DFT results

HSE06 gives NbSe (niobium monoselenide) (P-6m2) a density of states within about 0.4 eV of the Fermi energy of 0.551 states/eV per atom and a highest phonon frequency at q = 0 for the cell used in the calculation of 279.2 cm^-1. PBEsol predicts that Cs2H9Ni3Rb (R-3m) (remark: without LO-TO splitting) has a top zone-centre optical mode of 1495 cm^-1. vdW-DF predicts that MgGeN2 (I-42d) has a ΔH_f of -0.66 eV/atom. GAM gives Ag3K3P2 (R-3m) (remark: doubtful: it includes the strain energy of another functional's geometry) a ΔH_f of -0.15 eV/atom. HSE12 predicts that GeV (P213) has a theoretical band gap of 0.00 eV. r2SCAN predicts that BaPdBi2O6 (R3) has a lowest optical-branch frequency at the BZ center (negative for an imaginary mode) of 91.98 cm^-1, a ⟨ε_∞⟩ of 7.007 and an orientationally averaged refractive index in the long-wavelength limit of 2.647. r²SCAN+D4 predicts that SiP (C2/m) (+3% uniaxial strain along [010]) has an atomic volume of 20.9 Å³ per atom. As measured, unstrained SiP (Cmc21) has a volume of 20.64 Å³/atom (293 K, diffraction). PBEsol predicts that GeHfO3 (R3m) has a static ε_r of 15.2. PBEsol gives B7N3P2Sb2 (R3m) (remark: without LO-TO splitting) a top zone-centre optical mode of 1079 cm^-1. r²SCAN+D3(BJ)-ATM gives CdMgPd2 (Fm-3m) a theoretical band gap of 0.00 eV. OFR2 gives Al2BaCaIn2Te8 (P422) an atomic volume of 34.3 Å³ per atom. BEEF-vdW gives H4KRb2Tl (Cmmm) a bulk modulus B of 13 GPa.